Benchmark for BaSi (Cmcm)

Volume: calculated: r²SCAN 31.62 Å³/atom; HSE 31.42 Å³/atom; AM05 30.44 Å³/atom; GGA-PBEsol 30.04 Å³/atom; PBE+D3 30.74 Å³/atom; HISS 31.31 Å³/atom; PET-OMAD-S (machine-learned potential) 30.25 Å³/atom; RPBE 32.73 Å³/atom; SevenNet-0 (machine-learned potential) 31.75 Å³/atom; GGA-PBE 31.74 Å³/atom; LDA 29.33 Å³/atom; MACE-MPA-0 (machine-learned potential) 31.61 Å³/atom; PET-OMat-S (machine-learned potential) 31.98 Å³/atom; optB88-vdW 31.56 Å³/atom | expt.: 30.97 Å³/atom (diffraction)
Formation energy: calculated: MS-B86bl -0.43 eV/atom; r²SCAN -0.531 eV/atom; GGA-PBE -0.448 eV/atom; SevenNet-0 (machine-learned potential) -0.461 eV/atom; revPBE -0.526 eV/atom; PET-OMat-S (machine-learned potential) -0.426 eV/atom; HSE -0.478 eV/atom; GGA-PBEsol -0.5 eV/atom; PET-MAD-S 1.6 (machine-learned potential) -0.552 eV/atom; the RPA on formation and cohesion (on r2SCAN's orbitals) -0.49 eV/atom; RPA@r2SCAN -0.49 eV/atom; optB88-vdW -0.575 eV/atom; LDA -0.581 eV/atom; MACE-MPA-0 (machine-learned potential) -0.426 eV/atom | expt.: -100.2 kJ/mol, or -0.5193 eV/atom (formation enthalpy, powder, Knudsen effusion vapour pressures); -100 kJ/mol, or -0.519 eV per atom (formation enthalpy, give or take 0.03, by Knudsen effusion)
Density: calculated: r²SCAN 4.34 g/cm³; GGA-PBEsol 4.558 g/cm³; GGA-PBE 4.334 g/cm³; optB86b-vdW 4.49 g/cm³; r2SCAN+rVV10 4.42 g/cm³ | expt.: 4.433 g/cm³ (X-ray)